DFT results

Q: What does r²SCAN give for Cu$_2$GeMnSe$_4$ (space group I-42m, tetragonal)?
A: The electron effective mass m* is 0.17 m_0.

Q: What does r2SCAN+rVV10 give for Cd$_2$S$_4$Si (space group I-42m, tetragonal)?
A: The Pugh's ratio B/G is 2.65, the longitudinal sound velocity is 3.95 km s⁻¹, the transverse sound velocity is 1.98 km s⁻¹, the mean acoustic wave velocity is 2.22 km s⁻¹, the Debye temperature is 229 K and the glass limit of κ$_{lat}$ is 0.53 W/m-K.

Task: estimate the r²SCAN result for Pt$_4$Si$_3$TaY$_2$ (space group P-4m2, tetragonal).
Answer: B$_0$ 171 GPa

Q: What does r²SCAN give for Na$_2$S$_4$SbSc (space group Imma, orthorhombic)?
A: The calculated E$_{gap}$ is 1.6 eV.

Task: estimate the HSE result for Rb6NbP4 (space group P63mc).
Answer: calculated band gap in one spin channel 1.66 eV

Q: What does r2SCAN with spin–orbit coupling give for CoNiSnZn (space group F-43m, cubic)?
A: The Co orbital moment for magnetization along the a axis is 0.058 μ_B and the Ni orbital moment for magnetization along the a axis is 0.014 μ_B.

Q: What does r²SCAN give for PtTm$_2$ (space group Pnma, orthorhombic)?
A: The abs. cross section per particle volume (small sphere in water, 400–700 nm) is 21 μm²/μm³ and the abs. cross section per particle volume (small sphere in water, 700–1350 nm) is 7.8 μm²/μm³.

Q: What does r²SCAN give for Sc4NiRh2 (space group R-3m)?
A: The (ρλ)_max (worst transport axis) is 14.6 ×10⁻¹⁶ Ω m².

Task: estimate the r²SCAN result for CuSn (space group Pnma, orthorhombic).
Answer: average volume per atom 19 Å³/atom
Experimentally, CuSn (P63/mmc) has a volume of 19.33 Å³/atom (diffraction).

Task: estimate the r²SCAN result for Ge$_3$O$_{11}$Pb$_5$ (space group P-6, hexagonal).
Answer: mean Bader charge on lead atoms 1.40 e, mean Bader charge on germanium atoms 2.42 e and mean Bader charge on oxygen atoms -1.30 e

Task: estimate the r2SCAN shifted to the HSE06 gap result for AgO$_4$Te (space group Pca2$_1$, orthorhombic).
Answer: calculated E$_{onset}$ − E$_g$ 0.26 eV, optical absorption edge at 10 μm⁻¹ (direct transitions only) 1.95 eV, direct-transition absorption coefficient α(589 nm) 35 per μm and maximum theoretical PV efficiency for a 0.5-micrometer-thick absorber (direct absorption only) 20.6 %

Task: estimate the r²SCAN result for Sr3Mg7Zn4 (space group C2/m).
Answer: ΔH$_f$ -0.1 eV atom⁻¹

Q: What does r2SCAN+rVV10 give for GeS (space group I4/m, tetragonal)?
A: The stiffness coefficient c$_{11}$ is 42.2 GPa, the stiffness coefficient c$_{12}$ is 1.0 GPa, the stiffness coefficient c$_{13}$ is 10.2 GPa, the stiffness coefficient c$_{33}$ is 94.0 GPa, the stiffness coefficient c$_{44}$ is 5.7 GPa and the stiffness coefficient c$_{66}$ is 6.4 GPa.

Q: What does r2SCAN+U give for CuNiCrO4 (space group Imma) (remark: metallic, and in good metals electrons carry most of the heat)?
A: The Pugh's ratio B/G is 3.12, the longitudinal sound velocity is 6.92 km s⁻¹, the transverse sound velocity is 3.28 km s⁻¹, the mean acoustic wave velocity is 3.69 km s⁻¹, the Debye temperature is 510 K and the glass limit of κ$_{lat}$ is 1.6 W/m-K.

Q: What does r²SCAN give for ZnTa2N4 (space group Fd-3m)?
A: The modulus of elasticity in shear is 128 GPa, the Young's modulus of elasticity is 322 GPa, the Poisson's ratio (μ) is 0.26, the crystal density is 9.66 g/cc, the bulk modulus −V(∂P/∂V) is 223 GPa and the universal elastic anisotropy index is 0.26.

Q: What does HSE give for Rb6CaCl8 (space group R-3)?
A: The calculated E$_{gap}$ is 6.2 eV.